DFT results

When fluorite-type CoSi2 (space group Fm-3m) is calculated with r2SCAN, the density of states within about 0.2 eV of the Fermi energy is 0.324 states/eV per atom and the Fermi velocity averaged over the Fermi surface is 7.866 10⁵ m/s. When barium nickel fluoride (space group Cmc2₁) (-1.5% uniaxial strain along [100]) is calculated with LAK, the maximum atom-resolved spin moment is 1.785 μB. In experiments on unstrained BaNiF4 (Cmc21), the ordered moment is 1.96 μB (for Ni, 4.2 K, powder neutron diffraction). We ran PET-MAD-S 1.6 (machine-learned potential) on ZrTiGe (space group Cmcm) (+2.4% biaxial strain in the (001) plane) and found that its mean atomic volume is 19.0 Å^3/atom. We ran r2SCAN+rVV10 on HgBe₃O₄ (space group I4̄2m) and found that its lowest ω_opt(Γ) (< 0 if imaginary) is 149.4 cm^-1. We ran PET-OMAD-S (machine-learned potential) on Ga₂In₃PSb₄ (space group R3m) and found that its formation energy per atom is -0.10 eV per atom. When WTaS₃Se (space group P3m1) is calculated with PBE+D3(BJ), the mean atomic volume is 18.7 Å^3/atom. When Lu3CrPbO8 (space group Cmcm) is calculated with r2SCAN, the magnetic moment per atom is 0.08 Bohr magnetons per atom. When NbBiK₂O₆ (space group Pmm2) is calculated with LDA, the computed band gap is 0.00 eV. We ran MACE-MPA-0 (machine-learned potential) on Si₃GeSn₂ (space group F222) and found that its mean atomic volume is 20.3 Å^3/atom. When ordered Ga₁.₅Al₀.₅O₃ (space group R32) (R32 order with 38% unlike pairs) is calculated with PBE, the formation energy per atom is -2.11 eV per atom. When O3-ScNaO₂ (space group R3̄m) (+2.4% uniaxial strain along [0001]) is calculated with PBE (remark: without LO-TO splitting), the highest phonon wavenumber at q = 0 (without LO–TO splitting) is 511 cm^-1. When trigonal lithium niobate (-1.5% biaxial strain in the (10-10) plane, other dimensions held) is calculated with PBEsol (remark: without LO-TO splitting), the highest phonon wavenumber at q = 0 (without LO–TO splitting) is 889 cm^-1. In experiments on unstrained LiNbO3 (R-3), the highest zone-centre phonon is 738 cm⁻¹ (powder, Raman scattering). When NiPtFeTi (space group Pmmm) (on the lattice of MnFePtNi) is calculated with LDA, the magnetic moment per atom is 0.39 Bohr magnetons per atom. We ran PBE+U on BiPFe₂O₆ (space group R3m) (spins alternating (10-11) planes) and found that its maximum atom-resolved spin moment is 4.151 μB. When KNaPt4Se3S3 (space group Cm) (+0.8% biaxial strain in the (001) plane) is calculated with HSE06@PBE, the computed direct gap E_g,dir is 1.689 eV. We ran PBE on hexagonal cesium magnesium chloride (space group P6₃/mmc) (-0.5% biaxial strain in the (0001) plane) and found that its lattice strain perpendicular to the (0001) planes is 0.084 %. We ran GFN1-xTB (tight binding) on ordered Ge₀.₂Si₀.₈C (space group P3m1) and found that its average electron effective mass is 0.71 m₀. When δ′-niobium nitride (-0.8% biaxial strain in the (0001) plane) is calculated with PBE, the density of states within about 0.2 eV of the Fermi energy is 0.198 states/eV per atom, the Fermi velocity averaged over the Fermi surface is 4.419 10⁵ m/s, the strain energy per atom is 3.176 meV/atom and the direction-averaged in-plane stress σ_ip (positive for tension) is -5.877 GPa. When magnesium orthostannate (space group Pbam) is calculated with rigid-ion Morse (force field), the mean atomic volume is 11.2 Å^3/atom. When Cs2TaNbO6 (space group Fm-3m) is calculated with PBE0, the computed direct gap E_g,dir is 3.414 eV. We ran vdW-DF-cx on hexagonal boron nitride (+2% uniaxial strain along [1-100], other dimensions held) and found that its strain energy per atom is 9.447 meV/atom and its uniaxial normal stress (compression negative) is 17.05 GPa. When BiFe2AlO6 (space group R3) (-2.4% biaxial strain in the (0001) plane, other dimensions held) is calculated with PBE (remark: doubtful), the computed direct gap E_g,dir is 0.668 eV. We ran LDA on ordered AlP₀.₅As₀.₅ (space group P3m1) (+1% uniaxial strain along [11-20]) and found that its lattice constant a is 3.911 Å, its lattice parameter c is 19.12 Å, its density ρ is 3.124 g/cm³, its nearest-neighbor distance averaged over all atoms is 2.378 Å, its shortest As nearest-neighbour distance is 2.413 Å and its maximum distance from As to its first-shell neighbors is 2.435 Å. We ran LDA on Hg₂Sb₂Te₅ (space group P3m1) (P3m1 order with 43% unlike pairs) and found that its density of states within about 0.4 eV of the Fermi energy is 0.461 states/eV per atom.